{"formula": "Ge1 Hf1 O4", "sg": "P-4m2", "xc": "GGA-PBE", "V/N [Å³/atom]": 10.9, "lab value": "Ge1 Hf1 O4 (I41/a): volume 10.34 Å³/atom (diffraction)"}
{"formula": "Mn1 O6 Ti1 Zn2", "sg": "P4/mmm", "xc": "DFT-LDA", "remark": "not the ground state", "V/N [Å³/atom]": 10.1}